Simulation summary

We ran PBE0 on wurtzite ZnO and found that its C33 is 221 GPa, its C44 is 42.8 GPa and its C66 is 45.8 GPa. When ZnO (P63mc) is measured, the C33 is 210.9 GPa (single crystal, 300 K), the C44 is 42.5 GPa (hexagonal (6mm), single crystal) and the C66 is 40 GPa (single crystal, Brillouin scattering).

When Si2ON2 (Cmc21) is calculated with rVV10, the C33 is 319 GPa, the C44 is 134 GPa and the C66 is 70.9 GPa.

When hexagonal ReB<sub>2</sub> (No. 194) is calculated with r²SCANh, the C33 is 1109 GPa, the C44 is 287 GPa and the C66 is 262 GPa. When it is measured, the C33 is 1023 GPa (hexagonal ReB2 type, 295 K, resonant ultrasound spectroscopy), the C44 is 269 GPa (hexagonal ReB2 type, 295 K, resonant ultrasound spectroscopy) and the C66 is 241 GPa (hexagonal ReB2 type, 295 K, resonant ultrasound spectroscopy).

We ran AM05 on chalcopyrite GaAgSe<sub>2</sub> (No. 122) and found that its C33 is 68.8 GPa, its C44 is 25.4 GPa and its C66 is 29.5 GPa. When GaAgSe2 (I-42d) is measured, the C33 is 70.7 GPa (inelastic neutron scattering), the C44 is 21.2 GPa (inelastic neutron scattering) and the C66 is 24.7 GPa (inelastic neutron scattering).

We ran DFT (LDA) on CsTi<sub>3</sub>Bi<sub>5</sub> intermetallic (No. 191) and found that its C33 is 26.5 GPa, its C44 is 12.7 GPa and its C66 is 26.6 GPa.

We ran BLYP on chalcopyrite ZnSiP<sub>2</sub> (No. 122) and found that its C33 is 122 GPa, its C44 is 67.6 GPa and its C66 is 64.7 GPa.

When 2H-MoSe2 (P63/mmc) is calculated with r²SCANh, the C33 is 20.2 GPa, the C44 is 7.8 GPa and the C66 is 68.1 GPa. In experiments on it, the C33 is 54.9 GPa (femtosecond pump-probe), the C44 is 17.75 GPa (Raman spectroscopy) and the C66 is 71 GPa (single crystal, micro-Brillouin light scattering).

When NdB<sub>6</sub> (neodymium boride) (No. 221) is calculated with rVV10, the C33 is 456 GPa, the C44 is 68.1 GPa and the C66 is 68.1 GPa. In the lab, it shows a C44 of 59 GPa (single crystal, 200 K, ultrasonic).

When Ca<sub>5</sub>P<sub>3</sub>O<sub>12</sub>F (No. 176) is calculated with SCAN, the C33 is 195 GPa, the C44 is 42.0 GPa and the C66 is 54.6 GPa. As measured, Ca5P3O12F (P63/m) has a C33 of 185.7 GPa (ultrasonic), a C44 of 41.5 GPa (fluorapatite, sonic velocity) and a C66 of 49.5 GPa (fluorapatite, single crystal, 298 K, natural crystal, ultrasonic pulse superposition).

We ran DFT-PBE on åkermanite (MgCa<sub>2</sub>Si<sub>2</sub>O<sub>7</sub>) and found that its C33 is 143 GPa, its C44 is 19.3 GPa and its C66 is 58.7 GPa. In the lab, it shows a C33 of 151 GPa (295 K, piezoelectric resonance), a C44 of 30 GPa (295 K, piezoelectric resonance) and a C66 of 54 GPa (295 K, piezoelectric resonance).

We ran RPBE on SnTi<sub>2</sub>C MAX phase (No. 194) and found that its C33 is 241 GPa, its C44 is 86.9 GPa and its C66 is 85.2 GPa.

We ran PBE0 on NaI (sodium iodide) (No. 225) and found that its C33 is 31.6 GPa, its C44 is 7.5 GPa and its C66 is 7.5 GPa. Measurements on it find a C44 of 7.3 GPa (NaCl type, single crystal, 298 K).

We ran DFT-PBE on Al (Fm-3m) and found that its C33 is 113 GPa, its C44 is 33.0 GPa and its C66 is 33.0 GPa. Experiment gives it a C44 of 28.5 GPa (cubic, single crystal, 298 K).

When C54 TiSi2 (Fddd) is calculated with vdW-DF-cx, the C33 is 413 GPa, the C44 is 72.7 GPa and the C66 is 119 GPa.

We ran PBE+D3 on monazite EuPO<sub>4</sub> and found that its C33 is 166 GPa, its C44 is 49.0 GPa and its C66 is 45.8 GPa.

We ran optB88-vdW on thenardite-type Cd<sub>2</sub>SiO<sub>4</sub> and found that its C33 is 264 GPa, its C44 is 21.3 GPa and its C66 is 39.2 GPa.

We ran B3LYP on TbB<sub>4</sub> (terbium boride) (No. 127) and found that its C33 is 437 GPa, its C44 is 106 GPa and its C66 is 136 GPa.

When rock-salt YbTe is calculated with PBE+D3, the C33 is 124 GPa, the C44 is 19.5 GPa and the C66 is 19.5 GPa.

When zinc-blende ZnS (F-43m) is calculated with rev-vdW-DF2, the C33 is 99.4 GPa, the C44 is 46.4 GPa and the C66 is 46.4 GPa. When ZnS (F-43m) is measured, the C44 is 43.6 GPa (sphalerite, single crystal, 298 K).

We ran MS2 on KAl<sub>3</sub>S<sub>2</sub>O<sub>14</sub>H<sub>6</sub> (No. 166) and found that its C33 is 65.0 GPa, its C44 is 41.9 GPa and its C66 is 70.0 GPa.

We ran B3LYP on InZr<sub>2</sub>C MAX phase and found that its C33 is 218 GPa, its C44 is 69.5 GPa and its C66 is 93.1 GPa.

We ran HSE06+D3 on Ca3Fe2Si3O12 (Ia-3d) and found that its C33 is 298 GPa, its C44 is 85.4 GPa and its C66 is 85.4 GPa. In the lab, it shows a C44 of 85 GPa (andradite, garnet, single crystal, 298 K, 96 mol% andradite).

We ran r²SCAN+U+rVV10 on CoBr<sub>2</sub> (cobalt bromide) (No. 164) and found that its C33 is 27.2 GPa, its C44 is 6.7 GPa and its C66 is 24.3 GPa.

We ran DFT (r2SCAN) on HfGeO<sub>4</sub> (No. 88) and found that its C33 is 341 GPa, its C44 is 84.1 GPa and its C66 is 114 GPa.